Crystal & Symmetry & Case & experimental value & Theory & Remark & Calculated lowest direct bandgap [eV] \\
\hline
cubic barium tin oxide & Pm-3m, No. 221 & +2% biaxial strain in the (111) plane & unstrained BaSnO3 (Pm-3m): smallest direct gap 3.5 eV (single crystal, onset of direct absorption, approximate, ellipsometry) & HSE06@PBE & - & 2.548 \\
NaBiZr2O6 & R3 & +2% biaxial strain in the (10-10) plane, other dimensions held & - & HSE06@PBE & - & 4.808 \\
vacancy-ordered double perovskite Cs2TeCl6 & Fm-3m & at 1 GPa & - & GW (G0W0@PBE) & - & 4.267 \\
HfZr$_{2}$TiO$_{8}$ & Pm, No. 6 & - & - & PBE+U & - & 2.769 \\
h-boron nitride & P6$_{3}$/mmc, No. 194 & - & BN (hexagonal (h-BN), P63/mmc): smallest direct gap 6.4 eV (film, 300 K, photocurrent spectroscopy) & GW (G0W0@PBE) & - & 5.122 \\
tetragonal bismuth oxide iodide & P4/nmm, No. 129 & - & smallest direct gap 1.94 eV (298 K, optical absorption) & PBE+D3(BJ) & - & 1.857 \\
HfTiO$_{4}$ (hafnium titanate) & I-4m2, No. 119 & - & - & GGA-PBE & - & 2.471 \\
InGaN2 & P3m1 & - & In0.5Ga0.5N (alloy, wurtzite, P63mc): band gap 1.75 eV (film, 295 K, optical absorption) & GGA-PBEsol & doubtful: the gap is so narrow that the bands may be crossed or inverted & 0.130 \\
GaAl2B3N6 & Cm & +1.5% uniaxial strain along [010], other dimensions held & - & r2SCAN+D3(BJ) & - & 2.629 \\
CaI2 & P63mc & - & - & HSE06@PBE & - & 5.245 \\
ε-InSe & P-6m2 & - & band gap 1.31 eV (4 K, near-band-edge photoluminescence peak) & HSE06@PBE & - & 0.889 \\
CeOTe & F-43m, No. 216 & - & - & GGA-PBEsol & - & 0.814 \\